Simulation summary

formula; symmetry; theory; computed band gap [eV]; lab value
MoWSe₄; P6̄m2, #187; PBEsol0; 2.0; Mo0.5W0.5Se2 (monolayer, P63/mmc): optical gap = 1.57 eV (monolayer, 300 K, photoluminescence)